Rb2CO3 [No. 14] was studied in revPBE (remark: it relaxed far from the starting structure), where its mean atomic volume equals 20.9 A^3/atom. Measurements on Rb2CO3 (P21/c) find a volume of 17.97 Å³/atom (diffraction).
Hg2SO4 [No. 13] was studied in DFT-r2SCAN, where its heat of formation equals -1.05 eV/atom. Experimentally, Hg2SO4 (P2/c) has a formation enthalpy of -743.1 kJ/mol (monoclinic, 298 K).
body-centered cubic Ta was studied in vdW-DF-cx, where its mean atomic volume equals 17.7 A^3/atom. In the lab, it shows a volume of 18.01 Å³/atom (diffraction).
Within HISS, Pb7O4(BO3)Br3 [No. 15] (structure relaxed at the r²SCAN level) is found to have a theoretical electronic band gap of 3.19 eV.
Within HSEsol, rock-salt EuSe (remark: without LO-TO splitting) is found to have a highest optical phonon frequency at Γ of 127 cm^-1. In experiments on it, the zone-centre TO phonon is 127.8 cm⁻¹ (cubic, 300 K, IR measurement).
orthorhombic ZnSb was studied in vdW-DF2, where its bulk modulus equals 30 GPa. In the lab, ZnSb (Pbca) shows a bulk modulus of 54.75 GPa (single crystal, 300 K, Hill average of ultrasonic elastic constants).
Within MS2, C15 LaPt2 [No. 227] is found to have a mean atomic volume of 19.3 A^3/atom. Experiment gives it a volume of 19.43 Å³/atom (diffraction).
RhGa3 [No. 136] was studied in r2SCAN+D4, where its unit-cell parameter a equals 6.465 Å and its unit-cell edge length c equals 6.520 Å. As measured, it has a = 6.481, c = 6.527 Å (powder XRD).
Within DFT-r2SCAN, rock-salt BaSe [Fm-3m] is found to have a zone-center TO phonon frequency of 107 cm^-1. Experimentally, it has a zone-centre TO phonon of 100 cm⁻¹.
ilmenite NaBiO3 [No. 148] was studied in r2SCAN+D3, where its theoretical lowest direct bandgap equals 1.90 eV.
Within PBE+D3, RbInS2 [No. 15] is found to have a heat of formation of -1.00 eV/atom.
Co2VGa [Fm-3m] was studied in DFT-r2SCAN, where its unit-cell parameter a equals 5.718 Å. In the lab, it shows a = 5.779 Å.
Within revTPSS, pyrite-type NiSe2 is found to have a unit-cell parameter a of 5.850 Å. Experimentally, it has a = 5.96 Å (pyrite).
Within revPBE+D3, PdCrO2 [No. 166] is found to have a mean atomic volume of 11.0 A^3/atom.
pyrite-type OsSe2 was studied in r2SCAN-L, where its heat of formation equals -0.21 eV/atom. Experimentally, it has a formation enthalpy of -0.4698 eV/atom (powder, 298 K, torsion effusion decomposition pressures).
Within DFT-PBE, TmNi2B2C [No. 139] is found to have a unit-cell parameter a of 3.493 Å and a unit-cell edge length c of 10.510 Å. Experiment gives TmNi2B2C (I4/mmm) a = 3.494, c = 10.613 Å (diffraction).
Within r2SCAN+rVV10, HfAu2 [I4/mmm] is found to have a magnetic moment of 0.06 μB/atom.
KOH [P21/c] was studied in revPBE, where its theoretical electronic band gap equals 2.61 eV.
Within SCAN, 1T-SnSe2 [P-3m1] is found to have a unit-cell parameter a of 3.836 Å and a unit-cell edge length c of 6.432 Å. In the lab, SnSe2 (P-3m1) shows a = 3.799 Å (CdI2 type (C6)).
Ni2VGa [No. 225] was studied in vdW-DF-cx, where its magnetic moment equals 0.00 μB/atom.
orthorhombic CrB was studied in HSE06+D3, where its spin contribution to the Cr magnetic moment equals 1.16 Bohr magnetons.
CdI2-type ZrSe2 was studied in BLYP (remark: it relaxed far from the starting structure; without LO-TO splitting), where its highest optical phonon frequency at Γ equals 232 cm^-1.
Within PBE0, kagome-staircase Ni3V2O8 is found to have a second-order elastic constant C33 of 240 GPa, a second-order elastic constant C44 of 66.3 GPa and a second-order elastic constant C66 of 68.1 GPa.
UAs2 [No. 129] was studied in PBE0, where its mean atomic volume equals 22.0 A^3/atom. Experiment gives it a volume of 21.15 Å³/atom (diffraction).
Within r2SCAN+D3, ilmenite FeTiO3 [R-3] is found to have a magnetic moment of 0.80 μB/atom.
Within HSE06+D3, zircon-type HoVO4 (remark: 4f levels left out) is found to have a theoretical lowest direct bandgap of 4.61 eV. Experiment gives HoVO4 (I41/amd) a band gap of 3.79 eV (optical absorption).
Within LAK, Sc2Co [I4/mcm] is found to have a heat of formation of -0.05 eV/atom. Experimentally, it has a formation enthalpy of -80.09 kJ/mol (powder, direct synthesis calorimetry).
Within DFT-HSE06, Na2SrGeS4 [No. 161] (structure relaxed at the r²SCAN level) is found to have a theoretical lowest direct bandgap of 3.82 eV. In experiments on it, the band gap is 3.8 eV (powder, optical absorption edge).
delta-AuSn was studied in rev-vdW-DF2, where its heat of formation equals -0.18 eV/atom. As measured, it has a formation enthalpy of -30.5 kJ/mol (at 273 K, by metal solution calorimetry).
RbAg2SbS4 [No. 154] (at the r2SCAN+rVV10 geometry) was studied in LC-ωPBE, where its theoretical electronic band gap equals 6.62 eV.
L21 Ru2MnGa was studied in r2SCAN+D4, where its unit-cell parameter a equals 5.944 Å. In the lab, Ru2MnGa (Fm-3m) shows a = 5.992 Å (L21, 298 K).
Within r2SCAN+D3, scheelite-type PbMoO4 (remark: D3 may have made this false) is found to have a top Γ-point phonon frequency ν_max with the long-range dipole-dipole (LO-TO) correction of 897 cm^-1.